Simulation summary

According to PBE0@PBE, δ-cesium lead triiodide has a calculated minimum direct band gap of 3.880 eV. According to DFT-PBE, a sheet of WCrO6 (+1% biaxial strain in its plane) has a calculated minimum direct band gap of 1.201 eV. According to vdW-DF2, rhombohedral Cd5LiO3F5 [R3m, no. 160] has a calculated minimum direct band gap of 0.669 eV. According to HSE06@PBE, monoclinic ordered CdSn0.5Si0.5N2 [Pc, no. 7] has a calculated minimum direct band gap of 1.601 eV. Experimentally, unstrained C (Fd-3m) has a smallest direct gap of 7.3 eV (ultraviolet reflectance with Kramers-Kronig analysis). According to GW (G0W0@PBE), C [Fd-3m] (-1.5% biaxial strain in the (111) plane) has a calculated minimum direct band gap of 7.040 eV. According to hybrid DFT (HSE06), Zn4SSeTe2 [P-42m] has a calculated minimum direct band gap of 1.952 eV. According to mBJ, alpha-SnCN2H5I3 [Amm2, no. 38] (ε_[010] = +3%, uniaxial) has a calculated minimum direct band gap of 1.180 eV. When unstrained In2O3 (Ia-3) is measured, the band gap is 2.7 eV. At the DFT-PBE level, In2O3 [Pbcn] (-1.5% biaxial strain in the (100) plane) shows a calculated minimum direct band gap of 0.904 eV. Experiment gives CaMnO3 (Pnma) an optical gap of 1.55 eV (at room temperature, from the onset of optical conductivity). According to DFT-PBEsol, tetragonal perovskite calcium manganate has a calculated minimum direct band gap of 0.501 eV. According to TPSS, rhombohedral CdY2P2Br2 [R3m, no. 160] ((0001) biaxial strain, ε = +0.75%) has a calculated minimum direct band gap of 0.613 eV. At the PBE+D3(BJ) level, trigonal ordered Hf0.5Zr0.5S0.75Se1.25 [P3m1, no. 156] (ε_biax = +3% in the (0001) plane, all other strains zero) shows a calculated minimum direct band gap of 1.025 eV. Measurements on unstrained PbSnF4 (fluorite, Fm-3m) find a band gap of 3.5 eV (quenched to room temperature). At the DFT (r2SCAN) level, orthorhombic lead tetrafluorostannate [C222_1, no. 20] ((010) biaxial strain, ε = -1%) shows a calculated minimum direct band gap of 3.522 eV.